formula & space group & case & experiment & theory & remark & result \\
\hline
antiperovskite AlGd$_3$C & - & - & - & r2SCAN meta-GGA & - & modulus of rigidity 58 GPa; Young's modulus 139 GPa \\
Zr$_2$Se & P6$_3$/mmc & - & - & r2SCAN+rVV10 & - & calculated band gap E$_g$ 0.0 eV \\
AlZr$_5$Sb$_3$(21$\bar{3}$0) surface & P6$_3$/mcm & - & - & r2SCAN meta-GGA & - & electron work function 3.8 eV \\
TaTiCrO$_6$ & P4$_2$nm & - & - & r2SCAN meta-GGA & - & largest atom-resolved magnetic moment 2.39 Bohr magnetons; volume magnetization μ$_{0M}$ 0.00 T; ferromagnetic stabilization energy relative to the lowest competing magnetic order -5 meV per magnetic atom \\
Ba2YbTaO6 & Fm-3m & - & volume = 14.77 Å³/atom (diffraction) & r2SCAN meta-GGA & - & cell volume per atom 15 A^3/atom \\
stannite HgCu$_2$GeTe$_4$ & I$\bar{4}$2m & compare: mixture & - & DFT-LDA & - & LDA equilibrium volume 27.09 A^3/atom; LDA-calculated formation enthalpy ΔH$_f$ at 0 K -0.071 eV atom⁻¹ \\
ZnCa$_4$O$_5$ & I4 & - & - & r2SCAN meta-GGA & - & energy of the next band above the CBM at the same k-point, relative to the CBM 2.26 eV; minimum energy spacing between the highest and second-highest valence bands near the band edge 0.00 eV; minimum eigenvalue of the hole effective-mass tensor 1.17 m0; hole effective mass in the heaviest direction 8.56 m0; splitting between the spin-up and spin-down valence band maxima 0.00 eV; vertical energy spacing from the valence band edge to the next band below 0.24 eV \\
Mn3Fe2 & R-3m & (10-17) surface & - & r2SCAN meta-GGA & - & surface formation energy 1.7 J/m² \\
PbHg$_7$Mg$_8$Si$_{16}$As$_{32}$ & I$\bar{4}$ & - & - & r2SCANh & - & calculated band gap E$_g$ 0.7 eV \\
TaLi$_4$O$_5$ & I4/m & share: 50 & - & HSE06 with 50% exact exchange & - & E$_g$ (HSE06, α = 50%) 0.00 eV \\
Ti2GaSb3 & P-4m2 & (001) surface & - & PET-MAD, on structures that it relaxed and DFT didn't & on (001), nearest to Sb and Ti & MLIP activation barrier E$_a$ for H$_2$O dissociation from the gas phase at MLIP-optimized geometries 0.75 eV; energy barrier for H$_2$O(ads) dissociation from a machine learning force field (MLFF), with structures optimised by the same model 1.20 eV; H$_2$O dissociation TS energy from a machine-learning potential on structures it optimized 0.75 eV; dissociative adsorption energy of H$_2$O with fragments on neighboring sites, relaxed and evaluated with a machine-learned potential 0.09 eV \\
9R-barium metasilicate & - & substitutional cobalt on the silicon site (Co$_\text{Si}$) & - & r2SCAN, against HSE06's band edges & - & energy of the defect's acceptor level (E$_{VBM}$ = 0) 0.96 eV; depth ΔE of the deepest defect level from the closer of E$_c$ and E$_v$ 2.57 eV \\
AuZr$_3$ & Pm$\bar{3}$m & - & - & r2SCAN meta-GGA & - & bulk modulus B$_0$ 118 GPa \\
CoDySi$_2$ & Cmcm & - & - & r2SCAN meta-GGA & +1.95 eV on another face & r2SCAN adsorption energy of H relative to that of S 1.63 eV \\
W$_2$CrNaO$_8$ & P2/c & - & - & r2SCAN+U & - & bulk modulus B$_0$ 105 GPa \\
Sn$_4$AuRh$_2$(2 0 $\bar{1}$) surface & C2/m & - & - & r2SCAN meta-GGA & - & surface formation energy 0.8 J/m² \\